DFT results

Task: estimate the DD-RSH-CAM result for Sn_Ti (site 2 of 3) in SrPb2Ti3O9 (Pm, no. 6) (on 1 of 6 sublattice sites).
Answer: calculated largest energy gap near the Fermi level 4.341 eV and calculated gap between the highest occupied and lowest unoccupied levels 4.341 eV

Task: estimate the optB88-vdW result for Al6P3As2Sb (Cm).
Answer: calculated largest energy gap near the Fermi level 1.031 eV and calculated gap between the highest occupied and lowest unoccupied levels 1.031 eV

As measured, Mo0.5W0.5Se2 (monolayer, P63/mmc) has an optical gap of 1.65 eV (monolayer, 12 K, photoluminescence).
Q: What does r2SCAN meta-GGA give for WMoSe4 (P-6m2, no. 187)?
A: The calculated largest energy gap near the Fermi level is 1.083 eV and the calculated gap between the highest occupied and lowest unoccupied levels is 1.083 eV.

Q: What does HSE06 hybrid DFT give for In_Ga (site 3 of 7) in Ga7P4As2Sb (R3m, no. 160) (on 1 of 21 sublattice sites)?
A: The calculated largest energy gap near the Fermi level is 0.577 eV and the calculated gap between the highest occupied and lowest unoccupied levels is 0.577 eV.

Task: estimate the HLE16 result for neutral Va_Sr in SrAg2S2 (I4_1/amd, no. 141) (30-atom supercell).
Answer: calculated largest energy gap near the Fermi level 2.939 eV and calculated gap between the highest occupied and lowest unoccupied levels 0.000 eV

Task: estimate the HSE06+D3(BJ) result for P substituting for S (site 4 of 6) in ZrSn4S6Se4 (P3m1) (1 in 18).
Answer: calculated largest energy gap near the Fermi level 0.846 eV, calculated gap between the highest occupied and lowest unoccupied levels 0.846 eV, total spin magnetic moment of the cell 1 μ_B and maximum local spin moment 0.443 μ_B

Task: estimate the r2SCAN+D3(BJ)-ATM result for ScInN2 (P3m1, no. 156).
Answer: calculated largest energy gap near the Fermi level 1.556 eV and calculated gap between the highest occupied and lowest unoccupied levels 1.556 eV

Task: estimate the HSE06 hybrid DFT result for Hg_Al in Ca2AlGeP (P2_1/m, no. 11) (25% Hg-doped).
Answer: calculated largest energy gap near the Fermi level 0.282 eV and calculated gap between the highest occupied and lowest unoccupied levels 0.000 eV

Q: What does B3LYP give for Cl_O in Cs3MoO3F3 (R3, no. 146) (on 1 of 9 sublattice sites) (remark: doubtful)?
A: The calculated largest energy gap near the Fermi level is 2.965 eV.

Task: estimate the DFT (PBEsol) result for neutral Al_As (site 2 of 3) in Al7P2As5 (I-4m2, no. 119) (70-atom supercell) (remark: doubtful).
Answer: calculated largest energy gap near the Fermi level 0.402 eV

Q: What does DD-r2SCANH give for beta-lanthanum disulfide?
A: The calculated largest energy gap near the Fermi level is 1.576 eV and the calculated gap between the highest occupied and lowest unoccupied levels is 1.576 eV.

Q: What does HSE06 hybrid DFT give for neutral Va_O in Sr6Sn2O (P2_1/c, no. 14) (36-atom supercell) (remark: doubtful: the k-points may have missed a band edge, or a crossing of bands)?
A: The calculated largest energy gap near the Fermi level is 0.321 eV and the calculated gap between the highest occupied and lowest unoccupied levels is 0.321 eV.